DFT results

## Hf$_{3}$NbN$_{4}$ [C2/m], (010)-plane biaxial strain: -1.2%
GGA-PBEsol results
mean density of states in a window of roughly ±0.2 eV centred on E$_{F}$: 0.317 states/eV per atom
energy relative to the unstrained structure: 6.398 meV atom⁻¹
average of the two in-plane principal stresses (tension taken as positive): -7.332 GPa

## Ag$_{3}$Cu$_{3}$N$_{2}$ [P$\bar{4}$m2], -1.5% axial strain in the [110] direction
GGA-PBE results
calculated minimum vertical band gap: 0.530 eV

## SrSnNb$_{2}$O$_{6}$ [P4/mmm]
GGA-PBEsol results
crystal density: 6.239 g/cm^3
average nearest-neighbor distance: 2.172 Å
unit-cell parameter a: 4.019 Å
lattice parameter c: 8.044 Å
mean Sr-site bond distance (CN = 12): 2.823 Å

## zirconium ditelluride, 2D form, strained +1.5% along both in-plane axes
DFT-LDA results
remark: without LO-TO splitting
ω$_{max}$(Γ): 215 1/cm

## zincblende silicon carbide, pressurized to 2 GPa
GFN1-xTB (tight binding) results
volume: 11 A^3/atom
lab value: SiC (F-43m) at ambient pressure: volume = 10.35 Å³/atom (diffraction)

## VCr$_{2}$AlO$_{6}$ [R3], (0001) biaxial strain, ε$_{∥}$ = +2%, ε$_{⊥}$ = 0
HSEsol results
remark: not the ground state
calculated band gap: 3.1 eV

## MgCo$_{3}$O$_{4}$ [P2/m]
GGA-PBEsol results
volume: 9 A^3/atom

## SnPb [Fm$\bar{3}$m]
GGA-PBE results
incompressibility: 40 GPa

## fluorite hafnium oxide, pressurized to 8 GPa
GGA-PBE results
static k value: 32
lab value: HfO2 (Fm-3m) at ambient pressure: static permittivity = 22 (single crystal, 298 K, stabilized with 15% yttria)

## AlPb$_{2}$NbO$_{6}$ [Pmm2], using the ScPb$_{2}$NbO$_{6}$ cell parameters
r²SCAN results
directional harmonic mean hole mass ⟨1/m$_{h}$*⟩⁻¹: 0.721 m0

## NaZn$_{2}$Ge$_{2}$ [I4/mmm], using the SrZn$_{2}$Ge$_{2}$ cell parameters
r²SCAN results
calculated band gap: 0.0 eV

## Pt6PbSi2 [P-6]
PET-OMat-S (machine-learned potential) results
volume: 16 A^3/atom

## InLaNb$_{2}$O$_{7}$ [I$\bar{4}$m2]
SevenNet-l3i5 (machine-learned potential) results
volume: 17 A^3/atom

## calcite calcium carbonate, (0001)-plane biaxial strain: +0.8%
GGA-PBEsol results
directional harmonic mean hole mass ⟨1/m$_{h}$*⟩⁻¹: 2.496 m0
energy relative to the unstrained structure: 0.575 meV atom⁻¹
average of the two in-plane principal stresses (tension taken as positive): 1.095 GPa

## CdBrI [P3m1]
PBE0@PBE results
calculated minimum vertical band gap: 3.803 eV

## Cd$_{2}$Zn$_{3}$Se$_{4}$Te [Imm2], (001)-plane biaxial strain: +3%
GGA-PBE results
unit-cell parameter a: 4.356 Å
lattice constant b: 4.376 Å
lattice parameter c: 29.07 Å
crystal density: 5.181 g/cm^3
average nearest-neighbor distance: 2.596 Å
distance from cadmium to the closest atom in its first coordination shell: 2.684 Å

## ScB2Sb3 [P-6m2]
LAK results
mean density of states in a window of roughly ±0.4 eV centred on E$_{F}$: 0.404 states/eV per atom

## orthorhombic Mg₃SSeTe [Imm2]
LAK results
calculated minimum vertical band gap: 3.011 eV

## MgMoO3 [Cmcm]
GGA-PBEsol results
volume: 10 A^3/atom

## TiSi$_{2}$O$_{6}$ [C2], -2% axial strain in the [010] direction
MACE-MPA-0 (machine-learned potential) results
energy relative to the unstrained structure: 1.280 meV atom⁻¹
uniaxial stress σ (positive in tension): -1.361 GPa

## InAlO$_{3}$ [P6$_{3}$/mmc], (0001) biaxial strain, ε$_{∥}$ = +1%, ε$_{⊥}$ = 0
PET-MAD-S 1.6 (machine-learned potential) results
energy relative to the unstrained structure: 3.111 meV atom⁻¹
average of the two in-plane principal stresses (tension taken as positive): 4.482 GPa

## PbCaF$_{4}$ [R$\bar{3}$m]
GGA-PBE results
crystal density: 5.588 g/cm^3
average nearest-neighbor distance: 2.421 Å
unit-cell parameter a: 4.078 Å
lattice parameter c: 40.03 Å
mean Pb-site bond distance (CN = 8): 2.567 Å

## Hg$_{2}$STe [P3m1], (0001)-plane biaxial strain: +2%
DFT-LDA results
volume: 30 A^3/atom

## Mg$_{6}$As$_{3}$Bi [R$\bar{3}$m]
rSCAN results
remark: doubtful: it includes the strain energy of another functional's geometry
ΔE$_{f}$: -0.5 eV per atom